Formula; Symmetry; System; Method; Remark; Result; lab value
palladium copper gallium phosphide (Pd4CuGaP); P4/mmm, tetragonal; -; hybrid DFT (HSE06); without LO-TO splitting; top zone-centre optical mode 314 cm-1; -
TiAs; P-6m2; -2% biaxial strain in the (0001) plane; DFT (r2SCAN); without LO-TO splitting; top zone-centre optical mode 267 cm-1; -
ordered Mg0.125Cd0.5Hg0.375Se; P3m1, trigonal; same cell size and shape as MgCd4Hg3S8; HISS; -; calculated band-gap energy 1.34 eV; -
SrPbTeO6; P312; -; DFT (r2SCAN); -; calculated band-gap energy 2.33 eV; -
V-Nb-Rh compound VNb2Rh3; P4/mmm, tetragonal; -; DFT-PBEsol; -; lowest ω_opt(Γ) (< 0 if imaginary) 84.11 cm-1; -
ordered Ta0.5Nb0.5C; R3m, rhombohedral; -; RPA@r2SCAN; doubtful: it includes the strain energy of another functional's geometry; formation energy per atom -0.64 eV/atom; -
Ca-Zr-Ir compound CaZrIr2; P4/mmm, tetragonal; biaxially strained by -1.5% in the (001) plane; DFT-PBEsol; -; volume 18.1 Å3/atom; -
silver calcium scandium fluoride (AgCaScF6); P3, trigonal; -; hybrid DFT (HSE06); without LO-TO splitting; top zone-centre optical mode 431 cm-1; -
Bi1 Br1 Se1; P63mc, hexagonal; biaxially strained by +1.5% in the (0001) plane; rVV10; without LO-TO splitting; top zone-centre optical mode 174 cm-1; Bi1 Br1 Se1 (Pnma): highest zone-centre phonon = 180 cm⁻¹ (film, Raman)
ordered In0.5Al0.5N; P3m1, trigonal; -0.75% [0001] uniaxial strain; DFT (r2SCAN); -; volume 12.9 Å3/atom; -
Ti6PtAs2; P-62m; -; DFT (LDA); -; volume 15.5 Å3/atom; -
ordered Ga0.4Al0.6As; Cm, monoclinic; -2.4% [100] uniaxial strain; DFT (LDA); -; volume 22.1 Å3/atom; -